Simulation summary

According to rev-vdW-DF2, KAg2SbS3 (P-1) has an E_f of -0.47 eV per atom.

According to DFT (PBEsol), In4Te3 (Pnnm) has an a of 12.692 angstrom, a b of 15.378 angstrom and a cell parameter along the c axis of 4.466 angstrom. As measured, it has a = 12.756, b = 15.63, c = 4.441 Å (diffraction, on the paper's own axes).

According to rev-vdW-DF2, zinc-blende CdTe (F-43m) has a volume of 35.2 Å^3/atom. Experimentally, CdTe (F-43m) has a volume of 34.01 Å³/atom (diffraction).

At the BLYP level, beryllium hexaaluminate (P21/c) shows an a of 9.063 angstrom, a b of 14.050 angstrom, a cell parameter along the c axis of 9.704 angstrom and a unit-cell angle β of 90.02 deg.

According to r2SCAN+D4, BaFeF4 (Cmc21) has a spin magnetic moment of Fe of 3.36 μ_B. In the lab, it shows an ordered moment of 4.1 μB (for Fe, 4.2 K).

At the DFT (PBEsol) level, livingstonite (HgSb4S8) shows a volume of 23.2 Å^3/atom. In experiments on HgSb4S8 (C2/c), the volume is 24.06 Å³/atom (diffraction).

According to evGW0, diamond cubic elemental silicon (r²SCAN-relaxed geometry) has a calculated bandgap energy of 1.38 eV. In experiments on it, the band gap is 1.14 eV (diamond).

At the RPBE level, YAu2 (I4/mmm) shows an a of 3.790 angstrom and a cell parameter along the c axis of 9.155 angstrom. When YAu2 (I4/mmm) is measured, a = 3.691, c = 8.959 Å (MoSi2 type).

According to r2SCAN0, B2 caesium chloride has a bulk modulus B0 of 19 GPa. Measurements on CsCl (Pm-3m) find a bulk modulus of 17.3 GPa (CsCl structure, 300 K).

According to r2SCAN meta-GGA, Pb4V2O4(Se2O5)(SeO3)4 (Fdd2) has an E_f of -1.36 eV per atom.

According to vdW-DF2, rutile manganese difluoride (P42/mnm) (remark: without LO-TO splitting) has a highest optical phonon frequency at Γ of 436 cm⁻¹. As measured, it has a highest zone-centre phonon of 480.5 cm⁻¹ (rutile, antiferromagnetic, 5 K, Raman scattering).

According to HSE06+D3, CsCuS6 (P-1) has a calculated bandgap energy of 1.93 eV. As measured, it has a band gap of 2.2 eV.

At the r2SCAN+rVV10 level, Bi4Si3O12 (I-43d) shows an a of 10.243 angstrom. When Bi4Si3O12 (I-43d) is measured, a = 10.287 Å (diffraction).

At the AM05 level, NaBH4 (P42/nmc) shows an E_f of -0.28 eV per atom. In experiments on NaBH4 (cubic, Fm-3m), the formation enthalpy is -192 kJ/mol.

According to AM05, mullite-type Bi2Ga4O9 has a calculated direct band gap of 3.03 eV. As measured, Bi2Ga4O9 (Pbam) has a band gap of 2.75 eV (powder).

At the OFR2 level, platinum (Fm-3m) shows a bulk modulus B0 of 282 GPa. Measurements on Pt (Fm-3m) find a bulk modulus of 278.3 GPa (300 K).